Computed values

PBE0 predicts that ordered ZnS0.8Se0.2 [I-4m2] has a theoretical smallest direct gap of 3.721 eV.

SCAN gives B1 niobium carbide a density of states at the Fermi level of 0.354 states/eV per atom and a mean Fermi velocity of 8.499 10⁵ m/s.

MACE-MPA-0 (machine-learned potential) gives MnSe (manganese selenide) [I-4m2] (+1% biaxial strain in the (110) plane) (remark: doubtful) an energy relative to the unstrained cell of 0.696 meV/atom and a mean in-plane stress, positive in tension of 0.415 GPa.

RPBE predicts that Co2Ni2GeSi3 [Pm] has an energy of formation of -0.35 eV/atom.

DFT-LDA gives MnTe2 (manganese ditelluride) [Pa-3] (on the lattice of RuTe2) a theoretical band gap of 0.00 eV.

GGA-PBE gives Rb2NaBiCl6 [P4/mmm] (-1% biaxial strain in the (001) plane) a lattice constant a of 5.407 Å, a lattice constant c of 11.48 Å, a density of 3.046 g/cm³, a mean distance to the nearest neighbour of 2.834 Å, a shortest distance from Cl to its first shell of neighbours of 2.680 Å and a longest distance from Cl to its first shell of neighbours of 2.704 Å.

DFT-LDA predicts that SrTiO3 (strontium titanate) [Amm2] has a theoretical smallest direct gap of 2.221 eV. When SrTiO3 (Pm-3m) is measured, the smallest direct gap is 3.85 eV (spectroscopic ellipsometry at room temperature).

TPSS predicts that rock-salt niobium nitride has a volume of 11.1 Å³/atom. Measurements on NbN (Fm-3m) find a volume of 10.50 Å³/atom (diffraction).

vdW-DF-cx gives rock-salt rubidium hydride [Fm-3m] (+1.5% biaxial strain in the (001) plane) (remark: without LO-TO splitting) a top optical phonon of 449 cm-1.

GGA-PBE gives NaFeN [P63mc] (+1% biaxial strain in the (10-10) plane, other dimensions held) (remark: without LO-TO splitting) a top optical phonon of 658 cm-1.

GGA-PBE predicts that Co3PtSiGe [Pm] has a mean distance from the Pt site to its 13 nearest neighbours of 2.684 Å.

PBE0@PBE gives β-tridymite silica [P63/mmc] (at 4 GPa) a theoretical smallest direct gap of 8.032 eV. Experimentally, SiO2 (P42/mnm) at ambient pressure has an optical gap of 8.75 eV (single crystal, 290 K, optical absorption threshold).

r2SCAN+D3(BJ) predicts that tetragonal silver indium selenide has a theoretical band gap of 0.36 eV. Experiment gives it a band gap of 1.2 eV.

GGA-PBE gives HfZr2VN4 [P4mm] a net moment of 0.21 μB/atom.

optB88-vdW predicts that PbO [Fm-3m] has an energy of formation of -1.18 eV/atom. Measurements on PbO (litharge, P4/nmm) find a formation enthalpy of -217.3 kJ/mol (298 K).

GGA-PBEsol gives Zn2InAl3O8 [R-3m] an energy of formation of -2.38 eV/atom.